Simulation summary

Q: What does DFT (r2SCAN) give for Cu3NiCo (Imm2, orthorhombic)?
A: The mean atomic volume is 11 Å³ per atom.

Q: What does PET-OMat-S (machine-learned potential) give for Pb2RuCaO6 (R-3, rhombohedral) (+1.5% uniaxial strain parallel to [1-100])?
A: The strain energy Es is 0.860 meV/atom and the applied uniaxial stress (σ > 0 for tension) is 1.280 GPa.

Q: What does SCAN+rVV10 give for BiTaLi6O8 (Fmm2, orthorhombic) (-2% uniaxial strain parallel to [010])?
A: The calculated bandgap energy is 2.7 eV.

Q: What does hybrid DFT (HSE06) give for Ba2Lu2O5 (Ima2) (+1.5% biaxial strain in the (100) plane, other dimensions held)?
A: The calculated bandgap energy is 3.8 eV.

Q: What does MACE-MPA-0 (machine-learned potential) give for CoRu8 (I4/mmm)?
A: The B0 is 301 GPa.

Task: estimate the DD-PBE0 result for LiNCO (Cmcm, orthorhombic).
Answer: calculated smallest valence-to-conduction band gap at the same k-point 8.930 eV

Task: estimate the DFT (r2SCAN) result for ordered LuTe0.5S0.5 (R3m, rhombohedral).
Answer: mean atomic volume 23 Å³ per atom

Task: estimate the MS2 result for Tl6OSe2 (P-3m1, trigonal).
Answer: calculated smallest valence-to-conduction band gap at the same k-point 0.571 eV

Q: What does DFT (r2SCAN) give for NiOsZr6 (I4/mmm, tetragonal)?
A: The average DOS within approximately ±0.2 eV of the Fermi level is 0.947 states/eV per atom.

Task: estimate the DFT (PBEsol) result for Ta2TiZrN4 (Pmm2, orthorhombic) (biaxial ε∥ = -2%, (001) plane).
Answer: mean atomic volume 10 Å³ per atom

Q: What does HSE06+D3(BJ) give for C5H12N2S (P21/c) (at 2 GPa)?
A: The calculated smallest valence-to-conduction band gap at the same k-point is 5.202 eV and the direction-averaged hole mass mh (harmonic mean) is 3.161 m_e.

Q: What does PET-OMat-S (machine-learned potential) give for In2Cu2NiAuZr2 (P-4m2, tetragonal)?
A: The ΔHf is -0.4 eV/atom.

Q: What does SevenNet-l3i5 (machine-learned potential) give for SnCdCu2SeS3 (P1, triclinic)?
A: The B0 is 60 GPa.

Q: What does r²SCAN-L give for MnTeS2 (R-3m) (+1% biaxial strain in the (0001) plane)?
A: The average DOS within approximately ±0.2 eV of the Fermi level is 0.748 states/eV per atom, the average Fermi velocity is 3.576 10⁵ m/s, the spin polarization around the Fermi energy is -41.77 % and the largest local spin magnetic moment μ_spin is 2.149 Bohr magnetons.

Task: estimate the DFT (PBEsol) result for CsSbTe2 (R3m, rhombohedral).
Answer: ΔHf -0.5 eV/atom

Q: What does SevenNet-0 (machine-learned potential) give for Pb3Sr4O10 (I4/mmm, tetragonal)?
A: The mean atomic volume is 16 Å³ per atom.

Q: What does DFT (r2SCAN) give for GeO2 (P21/c, monoclinic) (remark: without LO-TO splitting)?
A: The highest phonon wavenumber at q = 0 (without LO–TO splitting) is 997 cm-1.
As measured, GeO2 (rutile-type, P42/mnm) has a highest zone-centre phonon of 873 cm⁻¹ (300 K, micro-Raman spectroscopy).

Q: What does DFT (LDA) give for In2CuCo3 (P3m1, trigonal) (at a pressure of 4.5 GPa)?
A: The average DOS within approximately ±0.2 eV of the Fermi level is 1.140 states/eV per atom, the spin polarization around the Fermi energy is -62.35 % and the largest local spin magnetic moment μ_spin is 1.446 Bohr magnetons.

Task: estimate the DFT (r2SCAN) result for AlCd2AgS4 (Ama2, orthorhombic).
Answer: ΔHf -0.8 eV/atom

Q: What does r²SCAN+rVV10 give for Ta4WTe10 (R3m)?
A: The average DOS within approximately ±0.4 eV of the Fermi level is 0.552 states/eV per atom.

Q: What does rVV10 give for Al4Ga4Se7S (P3m1, trigonal) ((0001)-plane biaxial strain: +4.5%, cell clamped out of plane)?
A: The strain energy Es is 32.67 meV/atom and the average in-plane stress (tensile positive) is 4.135 GPa.

Q: What does hybrid DFT (HSE06) give for InLiGeS4 (I-4, tetragonal) (remark: doubtful)?
A: The direction-averaged hole mass mh (harmonic mean) is 1.101 m_e.

Task: estimate the DFT (r2SCAN) result for Ga2In3P2As3 (Cm, monoclinic).
Answer: unit cell dimension a 13.71 Å, length of lattice vector b 4.123 Å, length of lattice vector c 10.13 Å, ρ 5.125 g/cm3, mean nearest-neighbour (NN) spacing 2.478 Å and cell angle beta (conventional cell) 119.3 °

Task: estimate the DFT (r2SCAN) result for CdPt2Cr (P4/mmm, tetragonal) (-2.4% uniaxial strain parallel to [110]).
Answer: mean atomic volume 16 Å³ per atom

Q: What does hybrid DFT (HSE06) give for NbSr3N3 (Cmcm, orthorhombic)?
A: The ΔHf is -0.9 eV/atom.

Task: estimate the DFT (r2SCAN) result for Al3Rh (P63/mmc, hexagonal).
Answer: B0 149 GPa

Q: What does vdW-DF-cx give for CuKRb2Cs2Sb2 (R-3m, rhombohedral) (remark: doubtful: it includes the strain energy of another functional's geometry)?
A: The ΔHf is -0.5 eV/atom.

Task: estimate the HISS+SOC result for AlAsSSe3 (P1, triclinic).
Answer: mean atomic volume 27 Å³ per atom

Task: estimate the r²SCAN+rVV10 result for NbVSSe3 (P3m1) (remark: doubtful).
Answer: mean atomic volume 21 Å³ per atom

Task: estimate the DFT (r2SCAN) result for LiNbO3-type MgTiO3 (R3c) (-2% biaxial strain in the (0001) plane).
Answer: mean atomic volume 10 Å³ per atom
Experiment gives unstrained MgTiO3 (R-3) a volume of 10.25 Å³/atom (diffraction).

Q: What does HISS give for TiIn3C3 (P63/mmc) (remark: doubtful: a missing or small moment may come from starting with too little spin, or none)?
A: The average DOS within approximately ±0.4 eV of the Fermi level is 0.320 states/eV per atom.

Q: What does DFT (LDA) give for Pt5ZnP (P4/mmm) (at 2.5 GPa)?
A: The average DOS within approximately ±0.2 eV of the Fermi level is 0.457 states/eV per atom.